Computed values

r2SCAN predicts that the (100) face of Ti2RhSi2 [C2/m] (8.6 Å slab) has a work function of 4.09 eV. LDA gives the (001) face of KNaZnO2 [C2/c] (4.4 Å slab) an ionization energy of 4.04 eV. PET-OMat-S (machine-learned potential) gives Zn substituting for Ag in Zr6AuAg [Pm-3] (1 in 4) a substitution energy of -0.44 eV. r2SCAN+D3(BJ) gives Ge substituting for Cu (Ge_Cu) in delafossite YCuO2 [R-3m] (sublattice concentration 1/7) a net spin moment of the cell of 1 μB. SevenNet-0 (machine-learned potential) predicts that Cs3PSeS2 [Cm] has an energy of mixing from Cs3PS3 and Cs3PSe3 in the R3m structure of -1.220 meV/atom. r2SCAN predicts that Mg substituting for Na in NaInGe [F-43m] (1 in 8) (remark: doubtful) has a substitution energy of 0.45 eV. optPBE-vdW predicts that Ti8Ni2CuAg [I4/mmm] has a density of states within about 0.4 eV of the Fermi level of 0.803 states/eV per atom and an energy of mixing from Ti4NiCu and Ti4NiAg in the P4/mmm structure of 11.03 meV/atom. r2SCAN predicts that Ca substituting for K (Ca_K) in KIn2ClBr2 [I4/mmm] (sublattice concentration 1/5) has a reflectance at 589 nm of 14.29 %, a refractive index at 589 nm of 2.213, an extinction coefficient at 589 nm of 0.067, a refractive index at 193 nm of 1.496 and an extinction coefficient at 193 nm of 1.159. sX-LDA gives the (100) surface of CdHgS2 [Pna21] (3.6 Å film) an ionization energy of 6.18 eV. HSE06 predicts that Pb2CdSeTe2 [P3m1] has a computed band gap of 0.72 eV. PBEsol predicts that a (11-20) slab of TaCo2NiSi5 (slab thickness of about 8 Å, surface indexed in the ordered cell) has a density of states within about 0.2 eV of the Fermi level of 0.498 states/eV per atom. r2SCAN predicts that W2MoVO8 [Cmmm] has a lattice constant a of 6.659 Å, a lattice constant b of 6.835 Å, a lattice constant c of 5.801 Å, a density of 8.082 g/cm³, a mean distance to the nearest neighbour of 1.958 Å and a shortest distance between two atoms of 1.925 Å. r2SCAN gives GaAl2P3 [P31m] a lattice constant a of 6.684 Å and a lattice constant c of 6.351 Å. vdW-DF-cx predicts that a neutral Se vacancy (site 5 of 5) in NbW3S3Se5 [Cm] (24-atom cell) has a density of states within about 0.4 eV of the Fermi level of 0.203 states/eV per atom. LDA gives the (100) face of CaCoMnGe2 [I-4m2] (5.9 Å slab) (remark: doubtful: it includes the strain energy of another functional's geometry) a surface energy of 1.75 J/m². PBEsol gives Ga substituting for C (Ga_C) in B6C [R-3m] (25% Ga doping) (remark: doubtful: the average over energy may be far from the value at the Fermi level itself, and can even change the other way) a density of states within about 0.4 eV of the Fermi level of 0.146 states/eV per atom. HSE06 gives Hg substituting for Ga (Hg_Ga) in lithium tetraiodogallate (LiGaI4) [I-4] (sublattice concentration 1/5) a computed widest gap near the Fermi level of 3.144 eV, a computed gap between filled and empty levels of 0.549 eV, a net spin moment of the cell of 1 μB and a largest spin moment on one atom of 0.151 μB. r2SCAN predicts that N substituting for O (site 1 of 4) in Ba4Ru3O10 [Cmce] (1 in 20) has a substitution energy of 2.52 eV. r2SCAN predicts that the (010) surface of Ta4Pd [Fmmm] (9.0 Å film) has a work function of 4.67 eV. rev-vdW-DF2 gives ordered In0.75Ga0.25Te0.25Se0.5S0.25 [P2/m] a computed band gap of 0.18 eV. r2SCAN gives the (11-20) surface of BaLaZn2Si2 [P-3m1] (8.5 Å film) a work function of 2.98 eV. r2SCAN predicts that Li substituting for Pd (Li_Pd) in LaPd2Al3 [P6/mmm] (sublattice concentration 1/12) has a density of states within about 0.4 eV of the Fermi level of 0.435 states/eV per atom. PET-OMAD-S+D3(BJ) (machine-learned potential) gives Sb2SeTe2 [P2/m] (remark: without LO-TO splitting) a highest zone-center phonon of 175 cm⁻¹. Experimentally, Sb2SeTe2 (rhombohedral tetradymite-type, R-3m) has a highest zone-centre phonon of 168 cm⁻¹ (300 K, polarised micro-Raman). PBEsol gives BaCu2P4 [Fddd] a volume of 19.8 Å³ per atom. PET-MAD-S 1.6 (machine-learned potential) gives Ti2Nb5Mo [I4/mmm] a volume of 17.7 Å³ per atom. HSE06 gives a (010) slab of V3W3Cr2 (~8 Å thick ({110} of the parent tetragonal lattice)) a density of states within about 0.2 eV of the Fermi level of 0.516 states/eV per atom. v2-sregTM gives chromium(III) phosphide (CrP) [P-6m2] a density of states within about 0.4 eV of the Fermi level of 0.567 states/eV per atom. optPBE-vdW gives C substituting for P (site 2 of 2) in Al7P2As3Sb2 [R3m] (1 in 8) (remark: doubtful: the moment doesn't fit the electron count, so bands are partly filled on this k-mesh) a net spin moment of the cell of 0.554 μB and a largest spin moment on one atom of 0.041 μB. PBEsol gives a neutral C vacancy (V_C) (site 2 of 5) in Ti3TaWC5 [R3m] (supercell size: 40 atoms, reference: pure elements) a formation energy of 0.69 eV. EAM (force field) predicts that Fe3PtNi2 [Cmmm] has a lowest optical phonon at the zone centre (negative if imaginary) of 124.8 cm⁻¹. LDA predicts that Ge2ZnO2Br2 [P-1] has a computed band gap of 2.16 eV. N12 gives the (11-20) face of NbCu2 [P6/mmm] (10.6 Å slab) a work function of 4.40 eV.